DFT results

With r2SCAN+rVV10, we obtain for the SbTeSe₄(001) surface [P2/m] a work function of 5.39 eV. Calculations on Y₂ScN₃ [P3̄m1] with perturbation theory (r2SCAN) yield an electronic permittivity, as AMSET was given it of 10.0. With Boltzmann equation in the hybrid HSE06, we obtain for tetragonal PbVO₃ (temperature: 300) a mean width of the phonons, as a share of their frequency, at 300 K by the Boltzmann equation in HSE06 of 1.91 % and a share of the lattice thermal conductivity that is tunnelling between modes at 300 K by the Boltzmann equation in HSE06 of 1.57 %. With HSE06, we obtain for ZnInAsSe [R3m] a complexity factor of the holes in HSE06 of 1.4, a hole mass in HSE06, in the lightest direction of 0.20 mₑ, a hole mass in HSE06, in the heaviest direction of 2.11 mₑ, a least vertical distance from the holes' band to the next, near its edge, in HSE06 of 0.20 eV, an assured complexity factor of the holes in HSE06 of 1.4 and an assured density-of-states mass of the holes in HSE06 of 0.35 mₑ. With r2SCAN+rVV10, we obtain for Ag₂BeSnTe₄ [I4̄2m] a volume of 29.8 Å³/atom. Calculations on AcPd₂Bi₂ [P2₁/m] with r2SCAN+rVV10 yield a bulk modulus of 87 GPa. With r2SCAN+U, we obtain for Ni₃₄Ti₃O₄₀ [I4/mmm] a largest atomic moment of 1.67 μB, a magnetisation of 0.00 T and a lead of parallel spins over the best other order of -101 meV per magnetic atom. With r²SCAN, we obtain for MgAg₂Au₃ [Cmmm] a net moment of 0.00 μB/atom. With r²SCAN, we obtain for Nb₂Ni₃Ga [P6₃/mmc] a volume of 13.3 Å³/atom. With r2SCAN+rVV10, we obtain for Ca2Ti3O8 [C2/m] a bulk modulus of 144 GPa. Calculations on Sr6HfO8 [Fm-3m] with r²SCAN yield an electronic permittivity by r2SCAN of 3.36. With PBEsol, we obtain for Zr₂SnN [P6₃/mmc] a calculated band gap of 0.00 eV. Calculations on Ag₂ZnGa [Fm3̄m] with r2SCAN, with independent particles yield a film's extinction coefficient k at 248 nm of 1.90 and a film's refractive index n at 248 nm of 0.72. Calculations on Ho₂Mg [Cmcm] with r2SCAN+rVV10, from the optical spectrum yield a plasma energy of the free electrons of 2.81 eV. Calculations on K₃Sc(BO₃)₂ [P3̄m1] with r2SCAN0 yield a calculated least direct gap of 5.50 eV, a density of 2.82 g/cm³ and an energy above competing phases of -19 meV/atom. Calculations on the Sr(SH)I(001) surface [Pnma] with r2SCAN+rVV10 yield a surface energy of 0.14 J/m2. When YPtSb (F-43m) is measured, the band gap is 0.16 eV (high-temperature resistivity). With HSEsol, we obtain for half-Heusler yttrium platinum antimonide a calculated band gap of 0.89 eV. Calculations on the GeSiSe₃(100) surface [P2₁/c] with r2SCAN+D4 yield a surface energy of 0.15 J/m2. With anisotropic Eliashberg theory in r2SCAN, we obtain for ZrNb₂C₃ [Immm] a superconducting temperature by anisotropic Eliashberg theory in r2SCAN, with any correction for spin-orbit coupling of 9.6 K. Calculations on MgHf3N4 [Pm-3m] with r²SCAN yield a phonon-limited resistivity at 300 K of 16.2 μΩ cm. Calculations on Hf₂AlN MAX phase [P6₃/mmc] with r²SCAN yield an energy of formation of -1.19 eV/atom. Calculations on ErCoC [P4₂/mmc] with r²SCAN yield an energy of formation of -0.42 eV/atom. With r²SCAN, we obtain for ScPdSi [Pnma] a mean ε2 of the transitions between bands from 800 to 2500 nm of 25.3, a mean absorption of a small sphere in water from 700 to 1350 nm of 6.1 μm² per μm³ and a mean absorption of a small sphere in water from 400 to 700 nm of 17.2 μm² per μm³. With r2SCAN+U, we obtain for iron(II) titanate [Cc] a calculated band gap of 1.74 eV.